Computed values

Within DFT (PBEsol), FePt6Ag (#123) is found to have a ΔH_f of -0.09 eV atom⁻¹.
Within DFT-LDA, ordered Mg0.5Cd0.5In2Se4 (#160) (remark: doubtful: it includes the strain energy of another functional's geometry) is found to have a ΔH_f of -0.58 eV atom⁻¹.
Pb2Sb2S3Po2 (#164) was studied in r2SCAN+rVV10, where its ΔH_f equals -0.40 eV atom⁻¹.
Fe4PdAl5 (P4/mmm) was studied in PET-OMat-S (machine-learned potential), where its ΔH_f equals -0.45 eV atom⁻¹.
Within optB88-vdW, Ga3Al2N3P2 (#8) (remark: doubtful: it includes the strain energy of another functional's geometry) is found to have a ΔH_f of -0.70 eV atom⁻¹.
B6P3AsSb2 (#156) was studied in LAK, where its ΔH_f equals 0.01 eV atom⁻¹.
Within r2SCAN+D3(BJ), SbGa3P2As2 (#8) (remark: doubtful: it includes the strain energy of another functional's geometry) is found to have a ΔH_f of -0.17 eV atom⁻¹.
Within r2SCAN meta-GGA, LiLuTe2 (#166) is found to have a ΔH_f of -1.46 eV atom⁻¹.
Within PET-OMat-S (machine-learned potential), AgPtIn3 (#10) is found to have a ΔH_f of -0.21 eV atom⁻¹.
Zr3GeO (Cmcm) was studied in r2SCAN meta-GGA, where its ΔH_f equals -1.64 eV atom⁻¹.
Co5B2 (C2/c) was studied in r2SCAN meta-GGA (remark: doubtful), where its ΔH_f equals -0.12 eV atom⁻¹.
Within r2SCAN meta-GGA, WC-type ZrSe is found to have a ΔH_f of -1.56 eV atom⁻¹.
Na2SrO2 (#164) was studied in BLYP, where its ΔH_f equals -2.09 eV atom⁻¹.
C14H12N2Se4 (#2) was studied in r2SCAN meta-GGA (remark: doubtful: it includes the strain energy of another functional's geometry), where its ΔH_f equals 0.05 eV atom⁻¹.
Within r2SCAN meta-GGA, Mg4Nb2O9 (#143) is found to have a ΔH_f of -2.96 eV atom⁻¹. Experiment gives Mg4Nb2O9 (P-3c1) a formation enthalpy of -4424 kJ/mol, or -3.057 eV/atom (powder, DSC heat of reaction of MgO with Nb2O5).
NbPtS2Se2 (#6) was studied in rev-vdW-DF2, where its ΔH_f equals -0.63 eV atom⁻¹.
PbSn2Se3 (#11) was studied in vdW-DF3-opt1 (remark: doubtful: it includes the strain energy of another functional's geometry), where its ΔH_f equals -0.44 eV atom⁻¹.
NbFe2Co8 (#12) was studied in PET-OMat-S (machine-learned potential), where its ΔH_f equals 0.01 eV atom⁻¹.
Within DFT (PBEsol), L12 PuPd3 (Pm-3m) (remark: not the ground state; doubtful) is found to have a ΔH_f of -0.63 eV atom⁻¹.
Within r2SCAN meta-GGA, ZrScTi2Ni8Al4 (I4/mmm) is found to have a ΔH_f of -0.64 eV atom⁻¹.
Hf2Cu2GaSiAs2 (#115) was studied in mBEEF, where its ΔH_f equals -0.54 eV atom⁻¹.
Y6In2N (Fm-3m) was studied in DFT (PBEsol), where its ΔH_f equals -0.74 eV atom⁻¹.
SiSb4Se7 (#164) was studied in rVV10, where its ΔH_f equals -0.20 eV atom⁻¹.
BaNi3Si (#129) was studied in HSE06 hybrid DFT, where its ΔH_f equals -0.15 eV atom⁻¹.
pseudocubic Si3P4 (#215) was studied in SCAN, where its ΔH_f equals -0.14 eV atom⁻¹.
Within DFT-LDA, Sn6GeSi5 (#156) (remark: doubtful: it includes the strain energy of another functional's geometry) is found to have a ΔH_f of 0.15 eV atom⁻¹.
In3Ga4P3Sb4 (#160) was studied in BEEF-vdW, where its ΔH_f equals -0.12 eV atom⁻¹.
Within DFT (PBEsol), LiTaSe3 (R3c) is found to have a ΔH_f of -0.77 eV atom⁻¹.
Within DFT (PBEsol), Cu2TlAlSe4 (#121) is found to have a ΔH_f of -0.40 eV atom⁻¹.
Within r2SCAN+rVV10, TaTe2 (#194) is found to have a ΔH_f of -0.39 eV atom⁻¹.
LaPd3Ge (Imma) was studied in HSE06 hybrid DFT, where its ΔH_f equals -0.90 eV atom⁻¹.
Within r2SCAN meta-GGA, MgPb3Se2Te2 (#65) is found to have a ΔH_f of -0.69 eV atom⁻¹.